Simulation summary

When Al4AuPt5Ca2 (Cmmm) (uniaxial strain ∥ [001]: +1.5%, transverse dimensions constant) is calculated with CHGNet 0.3.0 (machine-learned potential), the strain energy is 2.383 meV/atom and the σ (uniaxial, tension positive) is 2.583 GPa. When MgMnTeO6 (P312) is calculated with mBEEF (remark: not the ground state), the ΔHf is -1.96 eV per atom. When scandium monotelluride (P-6m2) is calculated with DFT (r2SCAN), the crystal density is 5.622 g cm⁻³, the average nearest-neighbor distance ⟨dNN⟩ is 2.964 angstrom, the lattice constant a is 3.924 angstrom, the unit cell dimension c is 3.822 angstrom and the average distance from the Te site to its 6 nearest neighbors is 2.964 angstrom. Experimentally, ScTe (hexagonal, P63/mmc) has a density of 5.65 g/cm³ (298 K). When Ca2AuO2Br (R-3m) is calculated with DFT-PBEsol, the bulk elastic modulus is 63 GPa. We ran DFT (r2SCAN) on ordered Mg0.4Cd0.6Te (R3m) and found that its softest optical mode frequency at q = 0 (negative if unstable) is 21.54 cm⁻¹, its average electronic part of the relative permittivity is 6.348 and its n∞ (orientational average) is 2.520. We ran HSE03 on CoZn2MnSe4 (P-42m) (+1.5% uniaxial deformation along [001]) and found that its magnetic moment is 1.00 μ_B/atom. When ordered Zr0.5Ti0.5NiGe2 (P4mm) (P = 5 GPa) is calculated with DFT (r2SCAN), the volume strain εV is -3.495 %. We ran vdW-DF-C09 on rhombohedral bismuth telluride (-3.6% uniaxial deformation along [1-100]) (remark: without LO-TO splitting) and found that its highest phonon wavenumber at q = 0 (without LO–TO splitting) is 149 cm⁻¹. In experiments on unstrained Bi2Te3 (tetradymite, R-3m), the highest zone-centre phonon is 134 cm⁻¹ (Raman spectroscopy).